Computed values

[evGW@r2SCAN] scheelite-type ScVO4: theoretical band-gap energy = 4.99 eV; vs measured: ScVO4 (I41/amd): optical gap 3.49 eV (77 K, lowest band of the luminescence excitation spectrum)
[DFT (LDA)] Cd2ZnSe3 (Cmc21): theoretical band-gap energy = 0.48 eV; vs measured: Cd2ZnSe3 (alloy, P63mc): band gap 1.99 eV (295 K, photoluminescence)